ZrGeO<sub>4</sub> in Cmmm by rigid-ion Morse (force field) → V/N 11.1 Å3/atom [experiment: ZrGeO4 (I41/a): volume = 10.41 Å³/atom (diffraction)]
orthorhombic NiSi in Pnma by PBEsol → density of states N(E) averaged over approximately E<sub>F</sub> ± 0.2 eV 0.258 states/eV per atom
Nb<sub>2</sub>WMoSe<sub>8</sub> in Pmm2, Br replacing Se (site 2 of 4), 1 of 16 replaced by LDA (remark: doubtful: it includes the strain energy of another functional's geometry) → substitution energy E<sub>sub</sub> -0.97 eV
AlGa<sub>2</sub>SbAs<sub>2</sub> in P3m1 by PBEsol → V/N 24.9 Å3/atom
Ge<sub>3</sub>Sb<sub>2</sub>S<sub>3</sub>Te<sub>3</sub> in Cm by LDA → electron band mass 0.17 m₀
L12 NbCo<sub>3</sub>(111) surface, 4.1 Å thick layer by PBE (remark: doubtful: it includes the strain energy of another functional's geometry) → surface energy 2.52 J/m^2
HfSnO<sub>4</sub> in Cmmm, N replacing O (next to 2 Hf and 1 Sn), doped with 25% nitrogen and biaxially strained by -0.8% in the (010) plane (tetragonal {110}) by PBE → theoretical widest DOS gap near the Fermi level E<sub>F</sub> 0.925 eV, theoretical HOMO-LUMO gap 0.000 eV
Ba<sub>3</sub>SrZr<sub>2</sub>Sn<sub>2</sub>O<sub>12</sub> in I4mm by MACE-MPA-0 (machine-learned potential) → maximum phonon frequency at Γ (simulation cell) 767.2 cm^-1
ordered Si<sub>0.5</sub>Ge<sub>0.5</sub>O<sub>2</sub> in Cmmm, neutral vacancy on the O sublattice (next to 1 Ge and 2 Si), 24-atom supercell by HSE06@PBE → theoretical widest DOS gap near the Fermi level E<sub>F</sub> 4.333 eV, theoretical HOMO-LUMO gap 4.333 eV
PbSiGe<sub>2</sub>(11-20) surface in R3m, 4.2 Å thick layer by PBE → CBM depth below vacuum 4.14 eV
Sn<sub>2</sub>SiGe<sub>3</sub> in P3m1, P replacing Ge (next to 1 Si and 3 Sn), 1 of 12 replaced by PBEsol → substitution energy E<sub>sub</sub> 0.09 eV
ReMoS<sub>2</sub>Se<sub>2</sub> in C2/m, nanosheet, 1L by WC (remark: doubtful) → electron work function 4.08 eV
BaIn<sub>4</sub>Si<sub>3</sub> in P4/mmm, neutral vacancy on the In sublattice, 32-atom supercell by LDA → density of states N(E) averaged over approximately E<sub>F</sub> ± 0.4 eV 0.497 states/eV per atom
TeSe(110) surface in P4/mmm, 17.2 Å thick layer by SCAN (remark: doubtful) → density of states N(E) averaged over approximately E<sub>F</sub> ± 0.2 eV 0.595 states/eV per atom
Au, (111) surface slab, ~9 Å thick, outermost Au replaced by Fe by revPBE → net magnetization 0.76 μ_B/atom
vacancy-ordered double perovskite Cs<sub>2</sub>MoCl<sub>6</sub>(111) surface, 6.1 Å thick layer by PBE → density of states N(E) averaged over approximately E<sub>F</sub> ± 0.2 eV 0.801 states/eV per atom, DOS spin polarization near E<sub>F</sub> 100 %, highest spin moment of any atom 1.339 μ_B
ZrZn<sub>2</sub>Ga in P4/mmm, neutral vacancy on the Ga sublattice, 32-atom supercell by PBEsol → density of states N(E) averaged over approximately E<sub>F</sub> ± 0.4 eV 0.428 states/eV per atom
Ga<sub>3</sub>P<sub>2</sub>As in I-4m2, neutral vacancy on the Ga sublattice (next to 2 As and 2 P), 30-atom supercell by PBEsol → average outward displacement of the defect's nearest neighbors -0.300 Å, largest displacement magnitude among host-lattice atoms 0.446 Å
HfNbAlC in P-3m1, Ga replacing Al, 1 of 8 replaced by r2SCAN+SOC → density of states N(E) averaged over approximately E<sub>F</sub> ± 0.4 eV 0.326 states/eV per atom
CoAgAs<sub>4</sub> in R-3m, Ge replacing As (10-fold site), 25% Ge doping by PBE → unit-cell parameter a 4.163 Å, c lattice constant 22.12 Å, average distance from the dopant site to its 10 nearest neighbors 2.777 Å, volumetric strain based on volume per atom -0.916 %
CrGeTe<sub>2</sub>, (10-10) surface slab, about 11 Å thick, orientation given in the ordered crystal's axes, with sulfur in place of the outermost tellurium by PBE → average nearest-neighbor distance ⟨d<sub>NN</sub>⟩ 2.609 Å, z<sub>max</sub> − z<sub>min</sub> of the atomic positions 8.853 Å, substituent–host NN distance in the slab 2.316 Å
sanmartinite (ZnWO<sub>4</sub>), (001) face, 5.0 Å thick layer by HSE06@PBE → theoretical min. direct gap 5.719 eV
SnBiSbTe<sub>4</sub> in R3m, nanosheet, 1L by r²SCAN (remark: doubtful) → CBM depth below vacuum 4.18 eV
AgCuAl<sub>3</sub>(11-20) surface in P3m1, 4.3 Å thick layer by PBE → surface energy 0.81 J/m^2
MoCo2B4 in Immm, (001) surface, 12.3 Å film by PBEsol → surface energy 2.66 J/m^2
Ga<sub>2</sub>AlPAs<sub>2</sub>(11-20) surface in P3m1, 6.0 Å thick layer by PBE → ionization potential (IP) 5.26 eV
ordered AlAs<sub>0.5</sub>Sb<sub>0.5</sub>(11-20) surface in P3m1, 10.4 Å thick layer by HSE06@PBE → ionization potential (IP) 5.31 eV
ordered TiSi<sub>0.75</sub>Ge<sub>0.25</sub> in P2/m by AM05 → density of states N(E) averaged over approximately E<sub>F</sub> ± 0.4 eV 0.577 states/eV per atom
PtSeTe in P3m1, neutral Pt on the Se site, 27-atom supercell by PBEsol → density of states N(E) averaged over approximately E<sub>F</sub> ± 0.4 eV 0.302 states/eV per atom
HfNiSi<sub>4</sub>(11-20) surface in R-3m, 3.7 Å thick layer by optB88-vdW → density of states N(E) averaged over approximately E<sub>F</sub> ± 0.2 eV 0.488 states/eV per atom
Ti<sub>2</sub>CN in R-3m by LDA → density of states N(E) averaged over approximately E<sub>F</sub> ± 0.2 eV 0.317 states/eV per atom, average electron speed at the Fermi level 6.195 10⁵ m/s
Hf2NbN3 in Immm, (001) surface, 9.5 Å film by PBEsol → surface energy 2.92 J/m^2